Calculated properties

Crystal, Space group, System, Theory, Remark, Enthalpy of formation [eV per atom], experimental value
AsGaIn2N2, P3m1, -, LDA, -, -0.18, -
InN4Sc2Y, I-4m2, -, PET-MAD-S 1.6 (machine-learned potential), -, -1.56, -
B2 CaPd, -, -, PBE, -, -0.66, -
HfCl3, R-3, -, LDA, doubtful: it includes the strain energy of another functional's geometry, -1.89, "HfCl3 (phase not stated): formation enthalpy = -778 kJ/mol, or -2.02 eV/atom"
Ta3NbIr8, P3m1, -, PBEsol, -, -0.28, -
AsClInLi, P-6m2, -, PBE, -, -0.40, -
B2IrMnP2, P1, -, PBEsol, -, -0.13, -
CuNi, P-6m2, -, r²SCAN, doubtful: it includes the strain energy of another functional's geometry, 0.07, -
bismuth monotelluride, P-3m1, -, LDA, doubtful: it includes the strain energy of another functional's geometry, -0.19, "formation enthalpy = -34 kJ/mol (298 K, EMF of concentration cells)"
TaNbVN3, P-6m2, P-6m2 order with 14% unlike pairs, r²SCAN, -, -1.32, -
W2MoC3, P-6m2, -, r²SCAN, -, -0.21, -
Ga6N5P, P-6m2, -, PBE+D3(BJ), -, 0.23, -